How well do first-principles methods describe LiCu2Sn (P63/mmc)?

### Lattice constant c
| source | value | notes |
|---|---|---|
| measured | 7.618 Å | single crystal, 290 K, single-crystal X-ray diffraction |
| measured | 7.62 Å | powder X-ray diffraction |
| DFT (LDA) | 7.433 Å | calculated |

### Lattice constant a
| source | value | notes |
|---|---|---|
| measured | 4.302 Å | single crystal, 290 K, single-crystal X-ray diffraction |
| DFT (LDA) | 4.207 Å | calculated |